First-principles data

Within TASK, Bi2ClGdO4 [P4/mmm] is found to have a maximum atom-resolved spin moment of 6.744 μ_B.
Within DFT-LDA, Hg4Se3S [P-1] (remark: doubtful: it includes the strain energy of another functional's geometry) is found to have an enthalpy of formation of -0.1 eV per atom.
CuAlTe2 (copper aluminium ditelluride) [Pmn2_1] was studied in GGA-PBEsol, where its lattice parameter a equals 4.273 angstrom, its b lattice parameter equals 8.467 angstrom, its cell length c equals 5.982 angstrom, its calculated density equals 5.305 g/cc and its average nearest-neighbor distance equals 2.549 angstrom. In the lab, CuAlTe2 (chalcopyrite, I-42d) shows a density of 5.5 g/cm³.
C6H22F4N2Sn [P-1] was studied in r2SCAN+D3(BJ), where its conduction-band effective mass equals 0.81 m0.
La4OPb2 [I4/mmm] was studied in vdW-DF (remark: doubtful: it includes the strain energy of another functional's geometry), where its enthalpy of formation equals -1.2 eV per atom.
Within r²SCAN, Cr2Ta5 [R-3m] (under biaxial strain of -1.5% in the (0001) plane) is found to have a V/N of 16 Å^3/atom.
Within HSE12s, SiMnSe4 [C2/m] (-0.5% biaxial strain in the (100) plane) is found to have a calculated band gap of 0.0 eV.
Within GGA-PBEsol, GdIn2MgPd4 [R-3m] is found to have a calculated band gap of 0.0 eV.
Within r²SCAN, MnPt7 [Cmmm] is found to have a magnetization M of 0.6 μB per atom.
FeY [P6_3/mmc] was studied in rev-vdW-DF2+SOC, where its mean density of states in a window of roughly ±0.2 eV centred on E_F equals 1.117 states/eV per atom.
Within r²SCAN, Ga5N2PBi2 [R3m] is found to have a V/N of 20 Å^3/atom.
Bi2O2Se [I4/mmm] (-0.75% uniaxial strain along [100]) was studied in GGA-PBEsol, where its V/N equals 18 Å^3/atom. When unstrained Bi2O2Se (I4/mmm) is measured, the volume is 18.49 Å³/atom (diffraction).
Pd2Si (dipalladium silicide) [P-62m] was studied in rev-vdW-DF2, where its mean density of states in a window of roughly ±0.2 eV centred on E_F equals 0.212 states/eV per atom.
Within HSE06+D3(BJ), NbTiMoS6 [P3m1] is found to have a V/N of 17 Å^3/atom.
CoGe2 (cobalt digermanide) [I4/mcm] was studied in r²SCAN, where its mean density of states in a window of roughly ±0.2 eV centred on E_F equals 0.395 states/eV per atom, its Voigt–Reuss–Hill shear modulus equals 76.81 GPa, its Young's modulus (Voigt–Reuss–Hill average) equals 197.1 GPa, its single-crystal elastic constant C11 equals 312.1 GPa, its single-crystal elastic constant C12 equals 67.77 GPa and its single-crystal elastic constant C13 equals 81.99 GPa.
La2Ir4GePb3 [P-4m2] was studied in PET-MAD-S 1.6 (machine-learned potential) (remark: without LO-TO splitting), where its ω_max(Γ) equals 198 cm⁻¹.